{"formula": "chalcopyrite silver indium selenide", "xc": "PET-OMAD-S (machine-learned potential)", "elastic modulus C44 [GPa]": 18.96, "VRH Poisson's ratio": 0.377, "polycrystalline longitudinal elastic wave velocity v_l [km/s]": 3.461, "transverse elastic wave velocity in the polycrystal [km/s]": 1.536, "Debye temperature derived from elastic moduli [K]": 171.3, "lab value": "longitudinal speed of sound 3.3 km/s (by ultrasonic resonance interference, on a polycrystal), transverse speed of sound 1.51 km/s (by ultrasonic resonance interference, on a polycrystal), Debye temperature 138 K (chalcopyrite, single crystal)"}
{"formula": "FeMnIn2O6", "sg": "P-6m2, hexagonal", "xc": "MACE-MPA-0 (machine-learned potential)", "remark": "not the ground state", "elastic modulus C44 [GPa]": 76.11}
{"formula": "ZnCdAsI", "sg": "R3m, rhombohedral", "xc": "DFT (PBEsol)", "remark": "doubtful", "elastic modulus C44 [GPa]": 4.60, "VRH Poisson's ratio": 0.393, "polycrystalline longitudinal elastic wave velocity v_l [km/s]": 2.717, "transverse elastic wave velocity in the polycrystal [km/s]": 1.140, "Debye temperature derived from elastic moduli [K]": 123.1}
{"formula": "MgZn4S3Se2", "sg": "R3m", "xc": "PET-OMat-S+D3(BJ) (machine-learned potential)", "elastic modulus C44 [GPa]": 21.98}
{"formula": "Hg3Cd2Te5", "sg": "R3m, rhombohedral", "xc": "PET-OMat-S+D3(BJ) (machine-learned potential)", "elastic modulus C44 [GPa]": 10.76}
{"formula": "TiWC", "sg": "P3m1", "xc": "PET-MAD-S 1.6 (machine-learned potential)", "elastic modulus C44 [GPa]": 67.11}
{"formula": "GaBP2", "sg": "P3m1, trigonal", "xc": "PET-OMat-S (machine-learned potential)", "elastic modulus C44 [GPa]": 69.25, "VRH Poisson's ratio": 0.206, "Vickers hardness (empirical model) [GPa]": 11.22, "polycrystalline longitudinal elastic wave velocity v_l [km/s]": 7.376, "transverse elastic wave velocity in the polycrystal [km/s]": 4.486, "Debye temperature derived from elastic moduli [K]": 585.3}
{"formula": "SnMg2SiN4", "sg": "I-4, tetragonal", "xc": "PET-OMat-S+D3(BJ) (machine-learned potential)", "elastic modulus C44 [GPa]": 120.8}